First-principles data

formula & space group & case & functional & remark & result & measured \\
\hline
Y-Pt-Zn compound Y$_{6}$PtZn$_{5}$ & Cmmm & (0 1 0) surface, 14.9 Å slab & DFT-HSE06 & - & theoretical electronic band gap 0.00 eV & - \\
Rh-Cu compound RhCu$_{5}$ & R32 & (10-10) surface, 3.8 Å slab & DFT-r2SCAN & - & vacuum work function 4.59 eV & - \\
iron silicide (Fe$_{8}$Si) & I4/mmm & (1 0 1) surface, 12.5 Å slab & DFT-PBEsol & - & surface energy σ 3.40 J/m2 & - \\
Rh3Cu5 & R-3m & neutral Cu vacancy (site 3 of 3), 32-atom cell & r²SCAN+D3(BJ)-ATM & - & D(E) averaged from about 0.4 eV below to about 0.4 eV above E$_{F}$ 0.905 states/eV per atom & - \\
beryllium hydride (BeH$_{2}$) & I-42d & (1 1 0) surface, 11.1 Å slab & PBEsol+D3 & - & theoretical minimum direct energy gap 3.625 eV & - \\
Ca1 Cl1 In1 O2 & C2/m & - & DFT-PBEsol & - & lowest zone-center optical phonon frequency (negative if imaginary) 79.48 cm⁻¹ & - \\
β-MgMoO$_{4}$ & - & Cd$_{Mo}$ (site 1 of 2), substituted fraction x = 1/4 & DFT-r2SCAN & - & theoretical widest DOS gap near the Fermi level E$_{F}$ 2.197 eV; theoretical E$_{gap}$ (HOMO-LUMO) 2.197 eV & undoped MgMoO4 (C2/m): band gap = 4.97 eV (single crystal, optical absorption edge) \\
Ti-Nb-In compound Ti$_{2}$Nb$_{2}$In & C2/m & - & HSE12s & - & theoretical electronic band gap 0.00 eV & - \\
Ge2 O5 Sr1 & C2/c & Ga$_{Ge}$ (6-fold site), substituted fraction x = 1/8 & DFT-HSE06 & doubtful: it includes the strain energy of another functional's geometry & ΔE$_{sub}$ 1.78 eV & - \\
LiO2 & Pbca & (001) surface, 11.0 Å film & TASK & - & theoretical minimum direct energy gap 0.767 eV & - \\
ZrMnGe & I4/mmm & (100) surface, 11.3 Å film & DFT-HSE06 & - & net magnetic moment μ 1.32 μB/atom & - \\
Ba2Cu3O5 & Cmmm & (100) surface, 7.9 Å film & DFT-HSE06 & - & theoretical electronic band gap 0.00 eV & - \\